Calculated properties

We ran r²SCAN+rVV10 on CuNbI6 (P-1) and found that its volume is 35.1 Å³/atom.

When TlCrBr3 (C2/c) is calculated with r²SCAN, the volume is 30.2 Å³/atom.

We ran HSE on RbRa2Nb3O10 (Cm) and found that its volume is 15.0 Å³/atom.

When LaMnCuGe2 (P4/nmm) is calculated with r²SCAN, the volume is 18.9 Å³/atom.

When Mg2In2O5 (Cmcm) is calculated with r²SCAN, the volume is 11.0 Å³/atom.

When CaPbSiO5 (C2/c) is calculated with GGA-PBE, the volume is 13.5 Å³/atom.

We ran r²SCAN+rVV10 on Na2TcO3 (C2/m) and found that its volume is 11.2 Å³/atom.

When HfNi4Ga3 (Im-3m) is calculated with r²SCAN, the volume is 13.0 Å³/atom.

When EuBeSi (P63/mmc) is calculated with r²SCAN+rVV10, the volume is 19.4 Å³/atom.

When MnFeAs (P-62m) is calculated with GGA-PBE, the volume is 13.0 Å³/atom. In the lab, it shows a volume of 13.38 Å³/atom (diffraction).

When Li3V4As4 (P4mm) is calculated with r²SCAN, the volume is 17.8 Å³/atom.

We ran r²SCAN on BaCaSi2O6 (P4/mmm) and found that its volume is 10.0 Å³/atom.

When CaMg4ZnP4 (P3m1) is calculated with r²SCAN, the volume is 19.7 Å³/atom.

When double perovskite Sr2AlSbO6 is calculated with r²SCAN, the volume is 11.7 Å³/atom.

When La4O4SeS (P2/m) is calculated with GGA-PBE, the volume is 20.4 Å³/atom.

When TaMnB4 (P6/mmm) is calculated with r²SCAN, the volume is 8.6 Å³/atom.

We ran r²SCAN+rVV10 on BaAg2C3S2 (P-3m1) and found that its volume is 18.2 Å³/atom.

We ran r²SCAN on Cs2Mn2CrSe4 (Ibam) and found that its volume is 29.8 Å³/atom.

We ran GGA-PBE on PdSnS (P213) and found that its volume is 20.0 Å³/atom.

We ran r²SCAN on Ti3Pt4Sb4 (R3m) and found that its volume is 21.5 Å³/atom.

When LiVTc2O6 (P1) is calculated with r²SCAN+U, the volume is 10.2 Å³/atom.

We ran r²SCAN+U on magnesium metaborate (I-4) and found that its volume is 8.3 Å³/atom.

When Cs6MgSi8 (Pa-3) is calculated with r²SCAN, the volume is 41.5 Å³/atom.

We ran HSE on tetragonal lanthanum orthoniobate and found that its volume is 14.1 Å³/atom. When LaNbO4 (C2/c) is measured, the volume is 13.85 Å³/atom (diffraction).